First-principles data

Formula & Symmetry & lab value & Functional & Energy of formation [eV/atom] \\
\hline
B$_{7}$Cl$_{12}$Dy$_{4}$N$_{7}$ & P3 & - & r2SCAN+rVV10 & -2.1 \\
YPd2In & P63/mmc & - & r2SCAN & -0.9 \\
BaKSb & F$\bar{4}$3m & - & r2SCAN & -1.0 \\
BCuO$_{4}$Si & I$\bar{4}$ & - & r2SCAN & -2.2 \\
BiPt$_{2}$Sc$_{5}$ & I4/mcm & - & r2SCAN & -1.0 \\
C$_{7}$Nb$_{8}$ & Fm$\bar{3}$m & - & r2SCAN & -0.6 \\
I$_{2}$La & I4/mmm & - & r2SCAN+rVV10 & -1.6 \\
AlLa$_{2}$RuSi & Imm2 & - & r2SCAN & -0.5 \\
Hg$_{5}$O & P$\bar{3}$m1 & - & r2SCAN+rVV10 & -0.1 \\
LaGe2O5F & Cm & - & r2SCAN & -2.6 \\
LuO$_{6}$Sc$_{2}$Y & Pmc2$_{1}$ & - & r2SCAN & -3.8 \\
FLi$_{7}$ & R$\bar{3}$m & - & r2SCAN+rVV10 & -0.8 \\
Cu$_{3}$MgS$_{8}$ & P2/m & - & r2SCAN & -0.4 \\
Si$_{4}$TaW & Cmmm & - & rev-vdW-DF2 & -0.3 \\
MgNi2Sb & Fm-3m & - & r2SCAN & -0.2 \\
BiKS$_{2}$ & P6$_{3}$/mmc & - & r2SCAN+rVV10 & -0.9 \\
Ba$_{3}$Ge$_{4}$O$_{26}$Ta$_{6}$ & P$\bar{6}$2m & - & r2SCAN & -2.8 \\
BaBr2 & P4/n & BaBr2 (Pnma): formation enthalpy = -758 kJ/mol (298 K) & r2SCAN+rVV10 & -2.5 \\
spinel Ga$_{2}$O$_{4}$Zn & - & - & r2SCAN & -2.0 \\
O$_{3}$SrTe & P1 & - & BEEF-vdW & -2.0 \\
monoclinic As$_{2}$Zn & - & formation enthalpy = -41.8 kJ/mol (single crystal, 298.15 K) & HSE06 & -0.2 \\
Ba$_{2}$Bi$_{3}$K$_{3}$ & Fmmm & - & r2SCAN+rVV10 & -0.8 \\
SiYZn & P$\bar{6}$m2 & - & r2SCAN & -0.7 \\
Na4SiO4 & P-1 & formation enthalpy = -2100 kJ/mol, or -2.42 eV/atom (298 K, Kubaschewski's thermochemical tables) & r2SCAN & -2.3 \\